Computed values

When Al substituting for V in B2 VRu (Pm-3m) (1 in 16) is calculated with HSE, the energy of substitution is -2.47 eV.
When a neutral S vacancy (next to 4 In) in MgSnIn4S8 (R3m) (28-atom cell) is calculated with HSE (remark: doubtful: the average over energy may be far from the value at the Fermi level itself, and can even change the other way), the electronic density of states near the Fermi level (within about 0.4 eV) is 0.120 states/eV per atom.
We ran HSE on BaCoO3 (Cmcm) and found that its largest atomic spin magnetic moment is 2.142 μB. Experimentally, BaCoO3 (hexagonal, chains of face-sharing CoO6 octahedra, P63/mmc) has an ordered moment of 0.53 μB (for Co, neutron powder diffraction).
When neutral V_O (site 2 of 3) in ordered Ba0.5Ca0.5HfO3 (Imm2) (30-atom supercell) is calculated with HSE, the average outward relaxation of the first-neighbor shell around the defect is -0.001 angstrom and the maximum host-atom displacement Δr_max is 0.041 angstrom.
We ran GGA-PBEsol on Co3Ge2 (R-3m) and found that its length of lattice vector a is 4.938 angstrom, its c-axis lattice parameter is 17.62 angstrom, its ρ_calc is 8.624 g/cc, its mean NN distance is 2.381 angstrom and its shortest interatomic distance is 2.363 angstrom.
We ran GGA-PBEsol on KTlHgSnTe4 (I222) and found that its hole conductivity effective mass (directional harmonic mean) is 0.710 m_e, its arithmetic mean of the Voigt and Reuss shear moduli is 12.82 GPa, its Young's modulus (Voigt–Reuss–Hill average) is 32.39 GPa, its highest Γ-point phonon frequency of the simulation cell is 180.1 cm^-1, its enthalpy of mixing ΔH_mix from the I-42m end members Tl2HgSnTe4 and K2HgSnTe4 is -5.159 meV atom⁻¹ and its polycrystalline Poisson's ratio ν (Hill average) is 0.263.
When Cs2Pt2NiSe4(110) (Fmmm) (5.7 Å thin film) is calculated with r2SCAN+rVV10, the specific surface energy is 0.87 J/m^2.
When Co_Mo in scheelite-type strontium molybdate(VI) (I41/a) (25% Co-doped) is calculated with r2SCAN+rVV10, the net μ_spin per cell is 3 μB and the largest atomic spin magnetic moment is 1.660 μB.
When ordered W0.25Mo0.75 (P2/m) is calculated with GGA-PBEsol, the electronic density of states near the Fermi level (within about 0.4 eV) is 0.624 states/eV per atom.
We ran GGA-PBEsol on Ca_Sr in Sr2Pt3AgAl4 (P-4m2) (1 of 8 replaced) and found that its electronic density of states near the Fermi level (within about 0.4 eV) is 0.540 states/eV per atom.
When La2Pt3PdSn2(11-20) (P3m1) (4.6 Å thin film) is calculated with r²SCAN, the electronic density of states near the Fermi level (within about 0.2 eV) is 0.570 states/eV per atom.
We ran r2SCAN+D4 on ordered Cd0.2Zn0.8Te(010) (Cm) (6.5 Å thin film) and found that its calculated VBM–CBM gap is 1.91 eV.
We ran HSE12s on Ta_Mo (site 1 of 3) in W2Mo5C7 (P-6m2) (20% Ta-doped) and found that its electronic density of states near the Fermi level (within about 0.4 eV) is 0.208 states/eV per atom.
We ran GGA-PBEsol on the (110) surface of ThS2 (Fm-3m) (11.7 Å film) and found that its specific surface energy is 0.77 J/m^2.
We ran AM05+U on P_O in H2MnOCl2 (Pnma) (25% P-doped) (remark: doubtful: the moment doesn't fit the electron count, so bands are partly filled on this k-mesh) and found that its net μ_spin per cell is 20.2 μB and its largest atomic spin magnetic moment is 4.626 μB.
We ran HSE on W7Co6(10-11) (R-3m) (4.1 Å thin film) (remark: doubtful: it includes the strain energy of another functional's geometry) and found that its specific surface energy is 3.71 J/m^2.
When Sr2HfAlO6 (Fm-3m) is calculated with MS-B86bl, the electronic density of states near the Fermi level (within about 0.4 eV) is 0.471 states/eV per atom.
We ran r2SCAN+SOC on CaMgLaAg (P4mm) and found that its V/N is 28.7 A^3/atom.
When neutral He_i in ScHfIrCo (F-43m) (32-atom supercell) is calculated with GGA-PBEsol, the electronic density of states near the Fermi level (within about 0.4 eV) is 0.605 states/eV per atom, the DOS spin polarization near E_F is 2.38 %, the net μ_spin per cell is 5.066 μB and the largest atomic spin magnetic moment is 0.941 μB.
When Pd5Zn2Al(100) (I4/mmm) (8.0 Å thin film) is calculated with GGA-PBEsol, the electronic density of states near the Fermi level (within about 0.2 eV) is 0.331 states/eV per atom.
When neutral V_Ge (next to 1 Ge and 4 Ru) in La2Ru3RhGe4 (P-4m2) (30-atom supercell, elemental reference states) is calculated with r2SCAN+SOC (remark: doubtful: it includes the strain energy of another functional's geometry), the ΔE_f is 4.17 eV.
When TaNbCN (P3m1) is calculated with HSE12s, the electronic density of states near the Fermi level (within about 0.4 eV) is 0.315 states/eV per atom.
We ran r²SCAN on CdInGaGeN4 (I-4) and found that its V/N is 13.3 A^3/atom.
We ran GGA-PBEsol on Sb_Te in ordered ZnSe0.75Te0.25 (Amm2) (1 of 4 replaced) and found that its calculated maximum gap around the Fermi energy is 0.218 eV and its calculated occupied-unoccupied gap is 0.000 eV.